Computed values

θ-Al2O3, -0.5% [010] uniaxial strain
functional: DFT-r2SCAN
lattice constant a: 11.83 Å
lattice parameter b: 2.895 Å
unit cell dimension c: 5.619 Å
volumetric mass density: 3.626 g cm⁻³
average nearest-neighbour interatomic distance: 1.785 Å
shortest Al–neighbor distance in the first coordination shell: 1.752 Å
measured: Al2O3 (C2/m): a = 11.854, b = 2.904, c = 5.622 Å (neutron powder diffraction, on the paper's own axes); unstrained Al2O3 (θ, C2/m): density 3.56 g/cm³ (293 K)

RuSn2 (space group I4/mcm, No. 140)
functional: DFT-r2SCAN
lattice constant a: 6.387 Å
unit cell dimension c: 5.759 Å
volumetric mass density: 9.571 g cm⁻³
average nearest-neighbour interatomic distance: 2.790 Å
average distance from Ru to its 10 nearest neighbors: 2.808 Å
measured: a = 6.389, c = 5.693 Å (diffraction)

Au2Cs2KP2Rb (space group Pm, No. 6)
functional: DFT-r2SCAN
lattice constant a: 6.310 Å
lattice parameter b: 6.501 Å
unit cell dimension c: 6.734 Å
volumetric mass density: 5.389 g cm⁻³
average nearest-neighbour interatomic distance: 2.962 Å
conventional unit cell angle β: 109.3 deg

Sn4SiGe5 (space group R3m), at 2 GPa
functional: DFT-r2SCAN
lattice constant a: 4.201 Å
unit cell dimension c: 51.86 Å
volumetric mass density: 5.444 g cm⁻³
average nearest-neighbour interatomic distance: 2.514 Å
shortest Ge–neighbor distance in the first coordination shell: 2.381 Å
largest Ge–ligand distance in the first coordination shell: 2.594 Å

CrSi2-type Ge2Ta
functional: DFT-r2SCAN
lattice constant a: 4.971 Å
unit cell dimension c: 6.741 Å
volumetric mass density: 11.27 g cm⁻³
average nearest-neighbour interatomic distance: 2.659 Å
closest interatomic contact involving tantalum: 2.673 Å
measured: a = 4.943 Å (CrSi2 type), density 11.28 g/cm³ (CrSi2 type, pycnometric)

O2Ti-II
functional: DFT-HSE06
lattice constant a: 4.532 Å
lattice parameter b: 5.488 Å
unit cell dimension c: 4.878 Å
volumetric mass density: 4.373 g cm⁻³
average nearest-neighbour interatomic distance: 1.865 Å
measured: a = 4.531, b = 5.501, c = 4.906 Å (powder, on the paper's own axes), density 4.37 g/cm³ (srilankite)

Br3Cd2Cl3 (space group C2, No. 5), at a pressure of 1.5 GPa
functional: DFT-PBEsol
lattice constant a: 10.59 Å
unit cell dimension c: 7.170 Å
volumetric mass density: 4.356 g cm⁻³
average nearest-neighbour interatomic distance: 2.465 Å
shortest Cl–neighbor distance in the first coordination shell: 2.390 Å
largest Cl–ligand distance in the first coordination shell: 2.492 Å

Hf2ZrTiS4Se4 (space group C2/m)
functional: r2SCAN+D3(BJ)
lattice constant a: 12.05 Å
lattice parameter b: 7.296 Å
unit cell dimension c: 8.637 Å
volumetric mass density: 5.622 g cm⁻³
average nearest-neighbour interatomic distance: 2.532 Å
conventional unit cell angle β: 133.0 deg

InGa3As4 (space group P3m1)
functional: DFT-r2SCAN
lattice constant a: 4.070 Å
unit cell dimension c: 13.47 Å
volumetric mass density: 5.360 g cm⁻³
average nearest-neighbour interatomic distance: 2.477 Å

Al2InNP2 (space group Imm2, No. 44)
functional: DFT-r2SCAN
lattice constant a: 3.771 Å
lattice parameter b: 11.07 Å
unit cell dimension c: 5.259 Å
volumetric mass density: 3.703 g cm⁻³
average nearest-neighbour interatomic distance: 2.099 Å

HgZn3SSe3 (space group Cm)
functional: DFT-HSE06
lattice constant a: 13.48 Å
lattice parameter b: 4.049 Å
unit cell dimension c: 7.063 Å
volumetric mass density: 5.823 g cm⁻³
average nearest-neighbour interatomic distance: 2.439 Å
conventional unit cell angle β: 100.0 deg

Mo2NbW (space group F-43m, No. 216)
functional: DFT-r2SCAN
lattice constant a: 6.374 Å
volumetric mass density: 12.02 g cm⁻³
average nearest-neighbour interatomic distance: 2.760 Å

Be4O3S (space group Amm2, No. 38)
functional: DFT-r2SCAN
lattice constant a: 2.895 Å
lattice parameter b: 6.686 Å
unit cell dimension c: 7.347 Å
volumetric mass density: 2.712 g cm⁻³
average nearest-neighbour interatomic distance: 1.689 Å
shortest Be–neighbor distance in the first coordination shell: 1.594 Å

chalcopyrite AgGaS2 (space group I-42d), -0.75% uniaxial strain along [001]
functional: DFT-r2SCAN
lattice constant a: 5.773 Å
unit cell dimension c: 10.31 Å
volumetric mass density: 4.671 g cm⁻³
average nearest-neighbour interatomic distance: 2.353 Å
shortest Ag–neighbor distance in the first coordination shell: 2.557 Å
largest Ag–ligand distance in the first coordination shell: 2.557 Å
measured: unstrained AgGaS2 (I-42d): a = 5.763, c = 10.313 Å (single crystal, 298 K, X-ray diffraction), density 4.7 g/cm³

Cd2Cs2Po2S (space group C2/m, No. 12)
functional: DFT-HSE06
lattice constant a: 15.06 Å
lattice parameter b: 4.779 Å
unit cell dimension c: 9.217 Å
volumetric mass density: 5.531 g cm⁻³
average nearest-neighbour interatomic distance: 2.905 Å
conventional unit cell angle β: 121.6 deg

Mg3O5Zn2 (space group R-3m, No. 166)
functional: DFT-r2SCAN
lattice constant a: 2.994 Å
unit cell dimension c: 36.53 Å
volumetric mass density: 4.984 g cm⁻³
average nearest-neighbour interatomic distance: 2.104 Å
shortest O–neighbor distance in the first coordination shell: 2.093 Å
largest O–ligand distance in the first coordination shell: 2.139 Å

Mo4Ta3 (space group R-3m, No. 166)
functional: DFT-r2SCAN
lattice constant a: 4.509 Å
unit cell dimension c: 19.70 Å
volumetric mass density: 13.31 g cm⁻³
average nearest-neighbour interatomic distance: 2.728 Å

BaIr2O6 (space group P-31m, No. 162)
functional: DFT-r2SCAN
lattice constant a: 5.343 Å
unit cell dimension c: 5.525 Å
volumetric mass density: 7.509 g cm⁻³
average nearest-neighbour interatomic distance: 2.046 Å

Co2DyTi2 (space group I4/mmm, No. 139)
functional: DFT-PBEsol
lattice constant a: 4.087 Å
unit cell dimension c: 9.739 Å
volumetric mass density: 7.677 g cm⁻³
average nearest-neighbour interatomic distance: 2.492 Å
shortest Co–neighbor distance in the first coordination shell: 2.251 Å
largest Co–ligand distance in the first coordination shell: 2.427 Å

TaNb5S6 (space group P-31m), +3% biaxial strain in the (0001) plane
functional: DFT-r2SCAN
lattice constant a: 5.866 Å
unit cell dimension c: 6.495 Å
volumetric mass density: 7.188 g cm⁻³
average nearest-neighbour interatomic distance: 2.535 Å
shortest Nb–neighbor distance in the first coordination shell: 2.538 Å
largest Nb–ligand distance in the first coordination shell: 2.550 Å

Au2S (space group Pn-3m), at 2 GPa
functional: DFT-HSE06
lattice constant a: 5.258 Å
volumetric mass density: 9.733 g cm⁻³
average nearest-neighbour interatomic distance: 2.277 Å
shortest S–neighbor distance in the first coordination shell: 2.277 Å
largest S–ligand distance in the first coordination shell: 2.277 Å
volume strain εV: -2.580 %
measured: Au2S (Cu2O type, Pn-3m) at ambient pressure: a = 5.02 Å (metastable compound); Au2S (cubic, Pn-3m) at ambient pressure: density 11 g/cm³ (298 K)

Cu5Pd3 (space group Cmmm, No. 65), +1.6% [001] uniaxial strain
functional: DFT-r2SCAN
lattice constant a: 6.833 Å
lattice parameter b: 7.728 Å
unit cell dimension c: 3.901 Å
volumetric mass density: 10.27 g cm⁻³
average nearest-neighbour interatomic distance: 2.557 Å
shortest Pd–neighbor distance in the first coordination shell: 2.535 Å

Cs2MgSnTe4 (space group I-42m, No. 121)
functional: DFT-r2SCAN
lattice constant a: 9.277 Å
unit cell dimension c: 7.491 Å
volumetric mass density: 4.736 g cm⁻³
average nearest-neighbour interatomic distance: 3.032 Å

Zn2HfO4 (space group C2/m)
functional: DFT-r2SCAN
lattice constant a: 11.03 Å
lattice parameter b: 3.248 Å
unit cell dimension c: 5.209 Å
volumetric mass density: 6.961 g cm⁻³
average nearest-neighbour interatomic distance: 1.942 Å
conventional unit cell angle β: 107.4 deg